According to r2SCAN+rVV10, tetrafluorobenzene [P21/c] has a V/N of 11 A^3/atom. When it is measured, the volume is 11.81 Å³/atom (173 K, diffraction). According to HSEsol, Ru2AgNiAl4 [P4mm] has a V/N of 13 A^3/atom. According to BKS (force field), SiO2 [P212121] has a V/N of 13 A^3/atom. As measured, SiO2 (P3121) has a volume of 12.56 Å³/atom (diffraction). According to r2SCAN, Co4Ag3Al [Cm] (ISPIN = 1) has a V/N of 13 A^3/atom. At the PBE+U level, Rb4NiCo2O6 [P-1] shows a V/N of 19 A^3/atom. According to PBEsol, B7As3Sb4 [R3] has a V/N of 16 A^3/atom. At the vdW-DF3-opt2 level, Pb3SeTe2 [P-3m1] shows a V/N of 33 A^3/atom. According to r2SCAN+rVV10, Si4H8N2S2 [C2/c] (-2% (100) biaxial strain) has a V/N of 13 A^3/atom. According to PET-OMat-S (machine-learned potential), CrRu2 [C2/m] (-1.2% (001) biaxial strain) has a V/N of 13 A^3/atom. According to HSE06+D3, As2S2Se [R3m] (+0.5% (0001) biaxial strain) has a V/N of 21 A^3/atom. At the PET-OMat-S (machine-learned potential) level, Hg4SSeTe2 [C2/m] shows a V/N of 26 A^3/atom. At the LDA level, Sc4LiCu2Zn [R-3m] shows a V/N of 17 A^3/atom.